With GGA-PBEsol, we obtain for a two-dimensional (2D) nanosheet of Mg2Al2Se5 in P-3m1 (2-layer-thick film) an electron affinity of 3.50 eV.

Calculations on the (010) surface of Mg2CdS3 in Fdd2 (12.1 Å film) with HSE06 yield an electron affinity of 3.34 eV.

With rev-vdW-DF2, we obtain for the (110) surface of CaPtP in Pmc2_1 (film 3.8 angstroms in thickness) an electron affinity of 2.19 eV.

With HSE06, we obtain for the (010) surface of MgHg2Te3 in Imm2 (film 6.9 angstroms in thickness) an electron affinity of 3.88 eV.

With PBEsol+D3(BJ), we obtain for the (010) surface of MgCdZnSe3 in Imm2 (film 4.2 angstroms in thickness) an electron affinity of 3.71 eV.

Calculations on the (100) surface of Rb2NiBr5 in I4mm (14.9 Å film) with GGA-PBEsol yield an electron affinity of 5.61 eV.

With r²SCAN, we obtain for a two-dimensional (2D) nanosheet of Al2B4N5P in R3 (1-layer) (remark: doubtful) an electron affinity of 3.37 eV.

Calculations on the (010) surface of Ga6PAs5 in Cm (film 17.9 angstroms in thickness) with r²SCAN yield an electron affinity of 4.00 eV.

With rev-vdW-DF2, we obtain for a two-dimensional (2D) nanosheet of LaHCl2 in R3m (2-layer-thick film) an electron affinity of 3.66 eV.

Calculations on the (100) surface of TiSiO4 (titanium orthosilicate) in P-42_1m (film 6.6 angstroms in thickness) with r²SCAN+D3(BJ)-ATM yield an electron affinity of 5.45 eV.

Calculations on the (11-20) surface of GeS (germanium monosulfide) in R3m (film 5.6 angstroms in thickness) with HSE06@PBE yield an electron affinity of 3.86 eV. Measurements on GeS (Pnma) find an electron affinity of 4.11 eV (photoemission ionisation energy minus band gap).

Calculations on a two-dimensional (2D) nanosheet of TaSe2H in R3m (1-layer) with mBEEF yield an electron affinity of 3.83 eV.

Calculations on the (11-20) surface of LaIrSbO6 in P312 (film 10.6 angstroms in thickness) with r²SCAN yield an electron affinity of 5.23 eV.

With HSE06, we obtain for the (010) surface of NaBH3 in P-1 (film 12.7 angstroms in thickness) an electron affinity of 0.61 eV.

With GGA-PBEsol, we obtain for the (110) surface of Fr2Pd3Te4 in Fmmm (film 6.0 angstroms in thickness) an electron affinity of 3.23 eV.

Calculations on the (010) surface of Cd3Hg2S2Te3 in Cm (film 8.8 angstroms in thickness) with MS1 yield an electron affinity of 4.12 eV.

Calculations on the (110) surface of Pb4SnTe5 in I4/mmm (film 9.6 angstroms in thickness) with HSE06 yield an electron affinity of 3.55 eV.

With r²SCAN, we obtain for the (11-20) surface of Cd2SSe in P3m1 (film 6.3 angstroms in thickness) an electron affinity of 3.91 eV.

Calculations on a two-dimensional (2D) nanosheet of MgSn4ZnO6 with HSE06 (remark: doubtful) yield an electron affinity of 2.34 eV.

Calculations on the (100) surface of RbLiO in Pnma (film 9.7 angstroms in thickness) with EV93 yield an electron affinity of 1.50 eV.

Calculations on the (100) surface of MgZn4Se4Te in Imm2 (film 8.2 angstroms in thickness) with r²SCAN yield an electron affinity of 3.50 eV.

Calculations on the (100) surface of stetindite (cerium(IV) silicate) (film 10.5 angstroms in thickness) with HSE06 yield an electron affinity of 5.02 eV.

With GGA-PBEsol, we obtain for the (100) surface of Ga5P3As2 in C2 (film 8.7 angstroms in thickness) an electron affinity of 4.02 eV.

With PBEsol+D3, we obtain for a two-dimensional (2D) nanosheet of Ga2TeSe in Pnma (2-layer-thick film) an electron affinity of 4.03 eV.

With GGA-PBEsol, we obtain for the (0001) surface of BiAs3 in R-3m (film 3.7 angstroms in thickness) an electron affinity of 4.43 eV.

With r²SCAN+D3(BJ), we obtain for a two-dimensional (2D) nanosheet of RuSe2 (ruthenium diselenide) in C2/m (1-layer) an electron affinity of 4.49 eV.

Calculations on a two-dimensional (2D) nanosheet of CaPb2Br6 with GGA-PBEsol yield an electron affinity of 3.84 eV.

With LDA, we obtain for the (10-11) surface of Li2TeF6 in P-31m (9.6 Å film) an electron affinity of 3.42 eV.

With HSE06, we obtain for Ag substituting for Cd (Ag_Cd) in a sheet of CdI2 (cadmium(II) iodide) (1 of 16 replaced) an electron affinity of 6.32 eV.

With HSE06, we obtain for the (11-20) surface of AlBiS2 in R-3m (film 10.5 angstroms in thickness) an electron affinity of 4.50 eV.

Calculations on the (11-20) surface of InSnI3 in R-3 (film 8.0 angstroms in thickness) with SCAN yield an electron affinity of 3.44 eV.

With MS1, we obtain for the (010) surface of AgBi2Se3Cl in P2_1/m (film 10.2 angstroms in thickness) an electron affinity of 3.99 eV.